DFT results

With r2SCAN, we obtain for a (110) slab of ScTaFe$_2$ (space group Fm-3m) a surface energy per unit area of 2.12 J/m^2.
Experimentally, TiO2 (P42/mnm) has a volume of 10.39 Å³/atom (diffraction). With r²SCAN+rVV10, we obtain for titanium dioxide(B) (space group C2/m) an atomic volume of 11.8 Å³/atom.
Experimentally, ZrO2 (monoclinic, P21/c) has a mean surface energy of 3.4 J/m² (surface enthalpy, anhydrous surface, averaged over facets, calorimetry on nanoparticles). With r2SCAN, we obtain for a (-111) slab of monoclinic zirconia a surface energy per unit area of 1.16 J/m^2.
Calculations on ZnAl$_2$GeN$_4$ (space group Pmn2$_1$) with HSE06 with spin-orbit coupling where it matters, at 300 K yield a HSE06 hole DOS mass of 2.59 m_0.
Calculations on Li12Zr26N39 (space group P-3) with r2SCAN yield a compression modulus of 136 GPa.
Calculations on BaSrZrNbO$_6$ (space group P-3) with r2SCAN yield a ΔE$_f$ of -3.23 eV/atom.
With PBEsol, we obtain for a (10-10) slab of chromium aluminum carbide MAX phase (no spin) an E$_{vac}$ − E$_F$ of 4.44 eV.
With r2SCAN, we obtain for Ti2Co2GeTe (space group I-42d) an atomic volume of 15.6 Å³/atom.
Calculations on NiHf$_8$Si$_4$Te$_8$ (space group R-3m) with r2SCAN yield a magnetic moment of 0.00 Bohr magnetons per atom.
With QSGW, we obtain for CaGeSCl (space group P-3m1) a computed E$_{gap}$ of 1.26 eV.
With r2SCAN, we obtain for Lu$_{16}$Zr$_{15}$O$_{51}$(PO$_4$)N (space group Pm) a calculated density of 6.17 g/cm³, an energy above the convex hull of competing phases of 145 meV per atom and a cohesive energy of 7.22 eV/atom.
Calculations on Pd$_5$Zn (space group Cmcm) with r2SCAN yield a calculated density of 11.16 g/cm³, an energy above the convex hull of competing phases of 41 meV per atom, a cohesive energy of 3.87 eV/atom and a density of states at the Fermi energy of 1.02 per eV per atom.
With r2SCAN, we obtain for Ca$_2$SnGeS$_4$ (space group Cm) a ΔE$_f$ of -1.38 eV/atom.
With r2SCAN, we obtain for a (11-1) slab of Cu$_5$Nb$_4$O$_{12}$ (space group C2/m) a surface energy per unit area of 0.76 J/m^2.
Calculations on WSi2P4 (space group P63/mmc) with r²SCAN+rVV10 yield a modulus of rigidity of 38 GPa and a Young's modulus of 93 GPa.
With band alignment in G0W0 (on r²SCAN's bands), we obtain for a (110) slab of Sm$_3$AlO$_6$ (space group Cmc2$_1$) (remark: 4f levels left out) an E$_{vac}$ − E$_{VBM}$ (G0W0, lowest-energy surface) of 6.49 eV and a depth of the G0W0 conduction band minimum below the vacuum level at the most stable surface of -0.03 eV.